DFT results

According to r²SCAN+rVV10, BaPr4Pt5 (space group Cmcm) has a ΔEf of -1.08 eV atom⁻¹. At the PBEsol level, Sr3PdGa5 (space group P-62m) shows a ΔEf of -0.53 eV atom⁻¹. At the r2SCAN level, LiZrON (space group P4/mmm) shows a ΔEf of -2.29 eV atom⁻¹. According to r2SCAN, Pt5ZnAs (space group P4/mmm) has a ΔEf of -0.35 eV atom⁻¹. According to r2SCAN, Lu4RuOs (space group I422) has a ΔEf of -0.37 eV atom⁻¹. At the r²SCAN+rVV10 level, Cs2KSc3Hf2S10 (space group Cm) shows a ΔEf of -2.02 eV atom⁻¹. In experiments on NaMgF3 (Pnma), the formation enthalpy is -1702 kJ/mol (powder, 298 K, precipitation calorimetry). According to r2SCAN, NaMgF3 (space group Pm-3m) has a ΔEf of -3.46 eV atom⁻¹. At the r²SCAN+rVV10 level, Mn3NbO6 (space group P1) shows a ΔEf of -2.35 eV atom⁻¹.